First-principles data

According to LDA, Ag2CuIn2 (space group I4/mmm) (remark: doubtful: it includes the strain energy of another functional's geometry) has a formation energy of 0.09 eV/atom. According to evGW@r2SCAN, C11H17NS3 (space group P1) has a theoretical smallest direct gap of 6.612 eV. At the rVV10 level, Bi2Se3S (space group Cm) shows a formation energy of -0.32 eV/atom. According to r²SCAN, TiIn2AlO6 (space group R3) has a density of 6.072 g/cm³, a mean distance to the nearest neighbour of 1.978 Å, a lattice constant a of 5.254 Å, a lattice constant c of 13.74 Å and a mean distance from the Ti site to its 6 nearest neighbours of 2.059 Å. According to PBEsol, CdS (space group P3m1) has a volume of 24.8 Å³/atom. As measured, CdS (F-43m) has a volume of 24.81 Å³/atom (diffraction). At the PET-OMat-S (machine-learned potential) level, MnCoGa (space group I4mm) (remark: without LO-TO splitting) shows a highest zone-center phonon frequency of 257 cm-1. At the PBEsol level, CoPt3 (space group P4/mmm) shows a volume of 14.0 Å³/atom. When CoPt3 (Pm-3m) is measured, the volume is 14.06 Å³/atom (diffraction). At the r2SCAN+rVV10 level, Mn2GeBr6 (space group P-31m) shows a net magnetic moment of 1.11 μB/atom. At the PBEsol level, Ti2CrRuN4 (space group P3m1) (with the lattice vectors of Mo2CrRuN4) shows a density of states within about 0.2 eV of the Fermi level of 0.675 states/eV per atom. According to MGGAC, PbGeIn2F10 (space group C2) (remark: doubtful) has a hole mass (harmonic mean over directions) of 4.635 m_e. At the r²SCAN level, Nb5Co (space group Cmmm) shows a density of states within about 0.2 eV of the Fermi level of 0.905 states/eV per atom. According to MACE-MPA-0 (machine-learned potential), Pd8Cu (space group I4/mmm) has a shear modulus (Hill average) of 48.46 GPa, a Young's modulus (Hill average) of 130.7 GPa, an elastic constant C11 of 231.4 GPa, an elastic constant C12 of 74.45 GPa, an elastic constant C13 of 127.1 GPa and an elastic constant C33 of 173.4 GPa.